First-principles data

Formula & Symmetry & Case & Method & Remark & Result & expt. \\
\hline
C$_4$HfSiZr$_2$ & P3m1 & - & vdW-DF2 & - & calculated largest energy gap near the Fermi level 0.798 eV; calculated energy gap between occupied and unoccupied states 0.798 eV & - \\
BaO$_3$Ti & Amm2 & $\mathrm{Ru_{Ti}}$ center, 1-in-6 replacement & HSE06 & doubtful: the cell isn't fully relaxed & calculated largest energy gap near the Fermi level 1.806 eV; calculated energy gap between occupied and unoccupied states 1.806 eV; net spin magnetic moment per cell 2 Bohr magnetons; maximum site-projected spin moment 1.213 Bohr magnetons & undoped BaO3Ti (P4mm): band gap = 3.1 eV (powder, diffuse reflectance) \\
AsKZn & P$\bar{6}$m2 & - & HISS+SOC & - & calculated largest energy gap near the Fermi level 1.313 eV; calculated energy gap between occupied and unoccupied states 1.313 eV & - \\
LiNa$_3$O$_5$W & P$\bar{1}$ & neutral $\mathrm{W_{Na}}$ center (site 2 of 3), 40-atom simulation cell & DD-PBE0 & doubtful & calculated largest energy gap near the Fermi level 3.180 eV & - \\
Ba2SiSe4 & P21/m & Rb substituting for Ba (11-fold site), 12.5% Rb & HSE06 & - & calculated largest energy gap near the Fermi level 2.816 eV; calculated energy gap between occupied and unoccupied states 0.000 eV & - \\
IORb$_3$ & P6$_3$/mmc & - & WC & - & calculated largest energy gap near the Fermi level 0.989 eV; calculated energy gap between occupied and unoccupied states 0.989 eV & - \\
wurtzite-stannite Cu$_2$GeMnS$_4$ & - & neutral $\mathrm{V_{S}}$ center (site 3 of 3), 32-atom simulation cell & HISS & - & calculated largest energy gap near the Fermi level 2.236 eV; calculated energy gap between occupied and unoccupied states 2.236 eV; net spin magnetic moment per cell 20 Bohr magnetons; maximum site-projected spin moment 4.510 Bohr magnetons & undoped Cu2GeMnS4 (Pmn21): band gap = 1.9 eV \\
Hf$_4$SSe$_7$ & Pm & neutral $\mathrm{Hf_{i}}$ center, 24-atom simulation cell & HSE06+D3(BJ) & - & calculated largest energy gap near the Fermi level 0.287 eV; calculated energy gap between occupied and unoccupied states 0.000 eV & - \\
Cu$_2$S$_{13}$SeSn$_2$Y$_6$ & P3 & - & DD-r²SCANH+SOC & - & calculated largest energy gap near the Fermi level 2.794 eV; calculated energy gap between occupied and unoccupied states 2.794 eV & - \\
O$_6$Ra$_2$TeZn & Fm$\bar{3}$m & $\mathrm{Sb_{Zn}}$ center, 1-in-4 replacement & HSE06 & - & calculated largest energy gap near the Fermi level 1.727 eV; calculated energy gap between occupied and unoccupied states 0.000 eV & - \\
AlFO$_4$Sr$_3$ & I4/mcm & - & MN12-SX & - & calculated largest energy gap near the Fermi level 5.968 eV; calculated energy gap between occupied and unoccupied states 5.968 eV & - \\
Sc3In3Al2N8 & C2 & - & PBEsol & - & calculated largest energy gap near the Fermi level 2.007 eV; calculated energy gap between occupied and unoccupied states 2.007 eV & - \\
CdHg$_5$S$_6$ & P1 & neutral $\mathrm{Hg_{S}}$ center (next to 2 Hg), 24-atom simulation cell & MS0 & - & calculated largest energy gap near the Fermi level 0.648 eV; calculated energy gap between occupied and unoccupied states 0.648 eV & - \\
InAl3As3Sb & P3m1 & neutral As-on-Sb antisite, 32-atom cell & HSE06 & - & calculated largest energy gap near the Fermi level 1.224 eV; calculated energy gap between occupied and unoccupied states 1.224 eV & - \\
SrTe$_2$ & I4/mcm & - & M08-SO & - & calculated largest energy gap near the Fermi level 3.120 eV; calculated energy gap between occupied and unoccupied states 3.120 eV & - \\
BGaIn$_2$P$_4$ & Pm & neutral $\mathrm{V_{P}}$ center (site 1 of 4), 32-atom simulation cell & r²SCAN+D4 & - & calculated largest energy gap near the Fermi level 0.291 eV; calculated energy gap between occupied and unoccupied states 0.000 eV & - \\
Cl$_6$MgMn$_2$ & C2/m & neutral $\mathrm{Cu_{i}}$ center, 36-atom simulation cell & HSE06 & not the ground state & calculated largest energy gap near the Fermi level 3.660 eV; calculated energy gap between occupied and unoccupied states 0.450 eV; net spin magnetic moment per cell 39 Bohr magnetons; maximum site-projected spin moment 4.601 Bohr magnetons & - \\
Zn3S2Se & P63mc & - & r2SCAN & - & calculated largest energy gap near the Fermi level 2.182 eV; calculated energy gap between occupied and unoccupied states 2.182 eV & - \\
Ru2Ge3 & P-4c2 & - & DSH & - & calculated largest energy gap near the Fermi level 0.566 eV; calculated energy gap between occupied and unoccupied states 0.566 eV & band gap = 0.34 eV (tetragonal (high-temperature), high-temperature phase, from resistivity, resistivity vs temperature) \\
epsilon-InSe & - & $\mathrm{Y_{In}}$ center (site 1 of 2), x_Y = 25% & LDA & doubtful: the cells may differ in a second way, such as a distortion that only some of them made, so their differences needn't come from the stated change & calculated largest energy gap near the Fermi level 0.498 eV; calculated energy gap between occupied and unoccupied states 0.498 eV & undoped InSe (P-6m2): band gap = 1.31 eV (4 K, near-band-edge photoluminescence peak) \\
CdO$_6$Sc$_2$Sn & R3 & - & B3LYP & - & calculated largest energy gap near the Fermi level 4.646 eV; calculated energy gap between occupied and unoccupied states 4.646 eV & - \\
BaF$_6$GaNa & P312 & neutral $\mathrm{H_{i}}$ center, 27-atom simulation cell & HSE06 & - & calculated largest energy gap near the Fermi level 5.821 eV; calculated energy gap between occupied and unoccupied states 5.821 eV; net spin magnetic moment per cell 1 Bohr magnetons & - \\
Cd$_3$HgSe$_4$ & Pmc2$_1$ & neutral $\mathrm{Hg_{Cd}}$ center (site 1 of 2), 32-atom simulation cell & r2SCAN & - & calculated largest energy gap near the Fermi level 0.530 eV; calculated energy gap between occupied and unoccupied states 0.530 eV & - \\
Cd$_3$S$_5$Zn$_2$ & C2 & $\mathrm{P_{S}}$ center (site 2 of 3), x_P = 10% & r2SCAN & - & calculated largest energy gap near the Fermi level 1.622 eV; calculated energy gap between occupied and unoccupied states 0.000 eV & - \\
chalcopyrite As$_2$CdGe & - & - & HISS & - & calculated largest energy gap near the Fermi level 0.907 eV; calculated energy gap between occupied and unoccupied states 0.907 eV & band gap = 0.57 eV \\
Al$_3$As$_6$Ga$_5$Sb$_2$ & Pm & neutral $\mathrm{Al_{Sb}}$ center (next to 1 Al and 3 Ga), 32-atom simulation cell & r2SCAN & - & calculated largest energy gap near the Fermi level 0.371 eV; calculated energy gap between occupied and unoccupied states 0.000 eV & - \\
HgIn$_2$Se$_2$Te$_2$ & C2 & $\mathrm{Al_{In}}$ center (site 1 of 2), 1-in-10 replacement & r2SCAN & - & calculated largest energy gap near the Fermi level 0.925 eV; calculated energy gap between occupied and unoccupied states 0.925 eV & - \\
HfSe$_4$Te & - & 2D sheet & r²SCAN+rVV10 & - & calculated largest energy gap near the Fermi level 1.238 eV; calculated energy gap between occupied and unoccupied states 1.238 eV & - \\
Cd$_5$Pb$_3$S$_6$Te$_2$ & Cm & neutral $\mathrm{V_{Cd}}$ center (site 4 of 5), 32-atom simulation cell & HSE06 & - & calculated largest energy gap near the Fermi level 1.867 eV; calculated energy gap between occupied and unoccupied states 1.867 eV & - \\
NO$_9$V$_4$ & P1 & near configuration & LDA & - & calculated largest energy gap near the Fermi level 0.807 eV; calculated energy gap between occupied and unoccupied states 0.807 eV & - \\
CaH$_4$O$_6$Se & C2/c & neutral $\mathrm{V_{O}}$ center (next to 1 Se), 24-atom simulation cell & LAK & - & calculated largest energy gap near the Fermi level 4.477 eV; calculated energy gap between occupied and unoccupied states 4.477 eV & - \\
Ge$_3$Si$_6$Sn & I$\bar{4}$m2 & neutral $\mathrm{Ge_{i}}$ center, 30-atom simulation cell & HSE06 & - & calculated largest energy gap near the Fermi level 0.365 eV; calculated energy gap between occupied and unoccupied states 0.000 eV & - \\